* Cu1 O2 Pd1 (space group P42/mmc): r2SCAN+U density ρ 7.17 g/cm3, ΔE vs. competing phases 38 meV atom⁻¹, electronic density of states at the Fermi level N(EF) 0.13 per eV per atom
* Al4 Si1 W2 (space group P2/m): DFT-r2SCAN rigidity modulus 130 GPa, Young modulus 313 GPa
* Mn6 Nb3 Si2 Zr1 (space group P3m1): DFT-r2SCAN heat of formation -0.33 eV per atom
* AcBiThO6 (space group Imm2), (103) surface: DFT-r2SCAN (remark: perhaps lowered by a distortion) γ_surf 0.76 J/m²
* Nb5 O7 (space group Cmmm): DFT-r2SCAN heat of formation -2.48 eV per atom
* Fe1 N6 P3 (space group P43212): r2SCAN+rVV10 density ρ 3.55 g/cm3, ΔE vs. competing phases -61 meV atom⁻¹, cohesive energy per atom 4.90 eV per atom
* Fe4 In5 Mn1 O15 (space group Cmcm): r2SCAN+U+rVV10 (remark: the magnetic order is undecided) magnetic moment per atom 0.16 μB/atom
* As1 Li1 Mo1 S1 (space group R3m): AFQMC on cohesion (with the RPA's size correction) E_coh (AFQMC) 4.46 eV per atom, correlation fraction of the cohesive energy (E_coh^corr/E_coh) 74 %
* Ag1 F6 Li2 (space group P42/mnm): PBE0 cell volume per atom 11.5 Å³/atom
* AgHg2Si2F13 (space group P-1), (001) surface: DFT-r2SCAN γ_surf 0.15 J/m²
* (0001)-oriented As2 Ca1 Sn2 surface (space group R-3m): r2SCAN+rVV10 ionization potential (IP) 3.77 eV
* (001)-oriented Cd1 F4 K4 S1 surface (space group I4/mmm): DFT-r2SCAN γ_surf 0.15 J/m²
* (110)-oriented Co1 Ge1 Li1 V1 surface (space group F-43m): DFT-r2SCAN γ_surf 1.00 J/m²
* AuZn2Bi (space group P21/m): r2SCAN+rVV10 heat of formation -0.12 eV per atom
* Au2 Sn3 (space group P63/mmc), treated as non-magnetic: DFT-r2SCAN density ρ 9.56 g/cm3, cohesive energy per atom 3.42 eV per atom, electronic density of states at the Fermi level N(EF) 0.339 per eV per atom
* Al(NO3)2F (space group Fdd2): r2SCAN+rVV10 calculated minimum direct energy gap 4.28 eV
* O5 Sb2 (space group C2/c): r2SCAN+U heat of formation -1.52 eV per atom [experiment: formation enthalpy = -234 kcal/mol, or -1.45 eV/atom (298 K)]
* N1 O5 Ta1 (space group P-1): r2SCAN+rVV10 density ρ 5.75 g/cm3, ΔE vs. competing phases 22 meV atom⁻¹, cohesive energy per atom 5.56 eV per atom
* Fe1 Li3 O6 (space group P6322): DFT-HSE06 heat of formation -1.02 eV per atom
* As2 Sb1 Sr1 (space group C2/m): r2SCAN+rVV10 heat of formation -0.70 eV per atom
* Au2 Ir1 O5 Pt2 (space group Pmn21): DFT-r2SCAN (remark: the magnetic order is undecided) largest site-resolved magnetic moment 0.19 μB, saturation magnetic polarisation Js 0.00 T, spin polarization ratio at the Fermi energy (absolute value) 0.00 %, energy of the lowest non-ferromagnetic order relative to the ferromagnetic state -2 meV per magnetic atom
* Bi1 I1 S1 (space group P3m1): DFT-HSE06 calculated minimum direct energy gap 2.62 eV, bandgap calculated with spin–orbit coupling (SOC) 1.27 eV [experiment: Bi1 I1 S1 (Pnma): smallest direct gap = 1.63 eV (room-temperature photoluminescence peak), optical gap = 1.58 eV (light polarised E perpendicular to c)]
* Fe1 O6 Rh1 S1 (space group P21/c): r2SCAN+U+rVV10 cell volume per atom 10.7 Å³/atom
* Al1 Sb1 Ti6 (space group Pm-3): DFT-PBEsol cell volume per atom 16.7 Å³/atom
* (21-30)-oriented B1 Mn3 Si1 surface (space group P-6m2): DFT-r2SCAN γ_surf 1.83 J/m²
* CaCu3Co2Ge2O12 (space group Pn-3): DFT-r2SCAN cell volume per atom 9.2 Å³/atom
* CaCu5-type LaCo5 (space group P6/mmm): DFT-r2SCAN bulk modulus B0 125 GPa [experiment: bulk modulus = 104 GPa (hexagonal CaCu5-type, powder, 300 K, angle-dispersive synchrotron x-ray diffraction in diamond anvil cell)]
* (20-1)-oriented Bi5 In10 Nb3 Ni15 Zr12 surface (space group C2), treated as non-magnetic: DFT-r2SCAN γ_surf 1.82 J/m²
* Y3TiO6 (space group P-1): r2SCAN+U magnetic moment per atom 0.00 μB/atom
* As2 Ge1 Sr5 (space group I-4): DFT-r2SCAN magnetic moment per atom 0.00 μB/atom
* F6 Hf1 Pd1 (space group R-3): DFT-r2SCAN largest site-resolved magnetic moment 1.47 μB, saturation magnetic polarisation Js 0.00 T, energy of the lowest non-ferromagnetic order relative to the ferromagnetic state -6 meV per magnetic atom
* Cu3Re2O10 (space group R-3m): r2SCAN+U heat of formation -1.33 eV per atom